Q: What does GGA-PBE give for fluorite TiO2 in Fm-3m?
A: The V/N is 9.4 A^3/atom.
In the lab, TiO2 (P42/mnm) shows a volume of 10.41 Å³/atom (diffraction).

Task: estimate the rigid-ion Morse (force field) result for SnSiO4 in #109.
Answer: V/N 10.2 A^3/atom

Task: estimate the PET-OMat-S (machine-learned potential) result for SnGeSi6 in #8.
Answer: V/N 22.5 A^3/atom

Q: What does PET-MAD-S 1.6 (machine-learned potential) give for Ta4C3Si in #194?
A: The V/N is 12.3 A^3/atom.

Q: What does r2SCAN+rVV10 give for GeSnS3Se in P3m1 (-3% biaxial strain in the (0001) plane)?
A: The V/N is 21.3 A^3/atom.

Task: estimate the MACE-MPA-0 (machine-learned potential) result for MnGeO4 in Cmmm (remark: not the ground state).
Answer: V/N 9.7 A^3/atom

Task: estimate the PBE+D3(BJ) result for rock salt tin arsenide (external pressure of 3 GPa).
Answer: V/N 22.5 A^3/atom

Q: What does PBE+U give for Cs2NaFe3F12 in #12?
A: The V/N is 17.2 A^3/atom.